Computed values

According to r2SCAN+rVV10, K2CdCl4 in Cmmm has a formation energy per atom of -1.9 eV/atom. According to r2SCAN+rVV10, BaMgSi2O6 in I4/mmm (treated as non-magnetic) has a formation energy per atom of -3.1 eV/atom. At the r2SCAN+rVV10 level, Rb2PdUO5 in P4/mmm shows a formation energy per atom of -2.3 eV/atom. At the r²SCAN level, Cu2ZnGeSe4 in P-42c shows a formation energy per atom of -0.4 eV/atom. At the r²SCAN level, URuPN in P4/nmm shows a formation energy per atom of -1.3 eV/atom. According to rev-vdW-DF2, LaF3 in P63/mmc has a formation energy per atom of -4.3 eV/atom. When LaF3 (P-3c1) is measured, the formation enthalpy is -421 kcal/mol (298 K). According to r2SCAN+U, NiTiO3 in P1 has a formation energy per atom of -2.4 eV/atom. As measured, NiTiO3 (R-3) has a formation enthalpy of -1202 kJ/mol (298 K, Kubaschewski's thermochemical tables). At the PBE level, HfZrSiO6 in C2/c shows a formation energy per atom of -3.2 eV/atom. At the r²SCAN level, Cs2Li5Zn2Cl11 in C2 shows a formation energy per atom of -1.9 eV/atom. According to r²SCAN, KAgSe2 in Pmmm has a formation energy per atom of -0.6 eV/atom. At the r²SCAN level, AgYF4 in P3 shows a formation energy per atom of -3.4 eV/atom. At the r2SCAN+rVV10 level, CsAgPdBr6 in F-43m shows a formation energy per atom of -0.7 eV/atom. At the r²SCAN level, MnTe2 in Fd-3m shows a formation energy per atom of -0.4 eV/atom. In the lab, MnTe2 (Pa-3) shows a formation enthalpy of -30 kcal/mol (298 K). At the r2SCAN+U level, Ba2NiPoO6 in C2/m shows a formation energy per atom of -2.0 eV/atom. According to HSE06, NaZnSb in P63mc has a formation energy per atom of -0.4 eV/atom. According to r²SCAN, CsRbNa4O3 in I4mm has a formation energy per atom of -1.3 eV/atom. At the r2SCAN+rVV10 level, As3S6I in P-1 shows a formation energy per atom of 0.0 eV/atom. At the r²SCAN level, LaRhPtGeSi in P4/nmm shows a formation energy per atom of -1.0 eV/atom. At the r²SCAN level, Li2PrPb6 in F-43m shows a formation energy per atom of -0.2 eV/atom. According to r2SCAN+U, Li2MnGeO4 in Pmn21 has a formation energy per atom of -2.2 eV/atom. At the r2SCANh level, chalcopyrite GaSb0.5As0.5 shows a formation energy per atom of -0.4 eV/atom. According to PBE, LaCu3Si2 in P6/mmm has a formation energy per atom of -0.3 eV/atom. According to r²SCAN, ordered Rb0.5K0.5PdF3 in Fm-3m has a formation energy per atom of -2.1 eV/atom. According to r²SCAN, Gd2B4C in Immm has a formation energy per atom of -0.6 eV/atom. At the r²SCAN level, ScCo2Si2 in I4/mmm shows a formation energy per atom of -0.7 eV/atom. According to r²SCAN, K2Se3 in P21212 has a formation energy per atom of -0.9 eV/atom. According to r²SCAN, ZrFe5 in P6/mmm has a formation energy per atom of 0.0 eV/atom. According to r²SCAN, HfCoSiH in P4/nmm has a formation energy per atom of -0.6 eV/atom. At the r²SCAN level, ScNb3S6 in P6322 shows a formation energy per atom of -1.6 eV/atom. According to r2SCAN+rVV10, KTaSe3 in Cmc21 has a formation energy per atom of -1.1 eV/atom. At the r2SCAN+rVV10 level, InTaS2 in P-6m2 shows a formation energy per atom of -1.0 eV/atom. At the r²SCAN level, Na2NiFeO4 in P2/m shows a formation energy per atom of -1.6 eV/atom.